Simulation summary

PET-OMat-S (machine-learned potential) gives tetragonal VGeSb (P4/nmm, no. 129) an elastic modulus C44 of 90.57 GPa, a ν_H of 0.219, an aggregate compressional wave velocity V_P of 5.620 km/s, a transverse sound velocity v_t of the polycrystalline aggregate of 3.370 km/s and a Debye characteristic temperature from elastic data of 427.7 K. hybrid DFT (HSE06) predicts that a (110)-oriented film of lanthanum copper tin antimonide LaCu2SnSb (~9 Å thick ({100} of the parent tetragonal lattice), outermost Cu replaced by Au) has a D(E) averaged from about 0.2 eV below to about 0.2 eV above E_F of 0.304 states/eV per atom. PET-OMat-S (machine-learned potential) predicts that orthorhombic intermetallic TaPd3 (Pmmn, no. 59) has a volume of 15.5 Å^3/atom. When TaPd3 (I4/mmm) is measured, the volume is 15.01 Å³/atom (diffraction). rSCAN gives monoclinic BaSbO3 (C2/m, no. 12) (remark: doubtful) a directional harmonic mean hole mass ⟨1/m_h*⟩⁻¹ of 0.608 m_0. DFT (PBEsol) predicts that Ag on the Cd site in trigonal radium cadmium antimonide RaCd2Sb2 (P-3m1, no. 164) (1 out of 12) has a substitution energy E_sub of 0.61 eV. MACE-MPA-0 (machine-learned potential) predicts that orthorhombic intermetallic Zr5Al3 (Fmmm, no. 69) has a volume of 20.3 Å^3/atom. DFT (PBEsol) gives monoclinic barium oxide BaO4 (C2/c, no. 15) a ΔE_f of -1.14 eV per atom. HSE12 gives orthorhombic intermetallic Y5Rh2Au (Fmmm, no. 69) a D(E) averaged from about 0.4 eV below to about 0.4 eV above E_F of 0.600 states/eV per atom. DFT (r2SCAN) gives the (0001) surface of GaP (R-3m) (19.1 Å film) a γ_surf of 1.74 J/m^2. As measured, GaP (zinc-blende, F-43m) has a surface energy of 1.9 J/m² ((110) face). PET-MAD-S 1.6 (machine-learned potential) gives orthorhombic scandium titanium nitride ScTi2N2 (Immm, no. 71) a lowest Γ-point phonon frequency excluding acoustic modes (imaginary reported as negative) of 238.2 1/cm. PET-OMat-S (machine-learned potential) gives neutral P on the As site in monoclinic Al5P4As (Cm, no. 8) (50-atom cell, μ_i = μ_i(pure element)) an energy of formation of -0.31 eV. DFT (PBEsol) predicts that rhombohedral intermetallic Mo6Cr7 (R-3m, no. 166) has a compression modulus of 276 GPa. DFT (PBEsol) gives the orthorhombic intermetallic BaIn (010) surface (Cmcm, no. 63) (6.2 Å thick film) (remark: doubtful) a D(E) averaged from about 0.2 eV below to about 0.2 eV above E_F of 0.589 states/eV per atom. hybrid DFT (HSE06) gives tetragonal intermetallic WPtCu (P4/nmm, no. 129) a D(E) averaged from about 0.2 eV below to about 0.2 eV above E_F of 0.354 states/eV per atom. rev-vdW-DF2 gives SrRh2Sn2 (I4/mmm) (remark: doubtful: it includes the strain energy of another functional's geometry) a ΔE_f of -0.47 eV per atom. DFT (PBEsol) gives the (11-20) surface of MgBeZn2Te4 (P3m1) (10.6 Å film) an ionization potential (IP) of 5.32 eV.